Calculated properties

A S atom occupying a Br lattice site in matlockite-type PbFBr (1 out of 8) was studied in GGA-PBEsol, where its calculated widest DOS gap near the Fermi level EF equals 2.013 eV and its calculated energy gap between occupied and unoccupied states equals 0.210 eV.
The (11-20) surface plane of CuCo (space group P-6m2, hexagonal) (4.9 Å thick) was studied in GGA-PBEsol, where its net magnetic moment μ equals 0.82 Bohr magnetons per atom.
Within PBE+D3(BJ), a sheet of Mo2SSe3 (space group Cm) (3 layers) is found to have a mean nearest-neighbour (NN) spacing of 2.464 Å, a vertical distance between the top and bottom atoms of 15.96 Å and an average interlayer distance d of 6.282 Å.
In experiments on AlSb (F-43m), the band gap is 1.62 eV (cubic, 298 K). aluminum antimonide (AlSb) was studied in GGA-PBE, where its calculated widest DOS gap near the Fermi level EF equals 1.222 eV and its calculated energy gap between occupied and unoccupied states equals 1.222 eV.
Hf2ZrN2 (space group R-3m) was studied in GGA-PBEsol, where its density of states N(E) averaged over approximately EF ± 0.4 eV equals 0.429 states/eV per atom.
Within GGA-PBEsol, a (110)-oriented film of copper(II) selenide (CuSe) (~8 Å thick, outermost Se replaced by Te) is found to have a density of states N(E) averaged over approximately EF ± 0.2 eV of 1.049 states/eV per atom.
In the lab, TaSi2 (P6222) shows a work function of 4.71 eV (298 K). The (0001) surface plane of C40 tantalum disilicide (8.8 Å thick) was studied in GGA-PBE, where its vacuum work function equals 4.20 eV.
Experimentally, BaSnO3 (Pm-3m) has a volume of 13.87 Å³/atom (diffraction). Within SevenNet-l3i5 (machine-learned potential), perovskite barium stannate is found to have an average volume per atom of 14.7 Å3/atom.
ThYN2 (space group P4/mmm, tetragonal) was studied in AM05, where its density of states N(E) averaged over approximately EF ± 0.4 eV equals 0.271 states/eV per atom.
A neutral Si vacancy (site 5 of 5) in Si5GeN8 (space group Pm) (28-atom cell, from the pure elements) was studied in GGA-PBE, where its energy of formation equals 11.18 eV.
Within GGA-PBEsol, Sc9B3In2Sn (space group P-3m1) is found to have a formation energy per atom of -0.49 eV per atom.
A 2D sheet of 2H-tungsten disulfide (space group P6_3/mmc, hexagonal) (5 layers thick) was studied in rev-vdW-DF2, where its energy of cleavage equals 0.39 J m-2.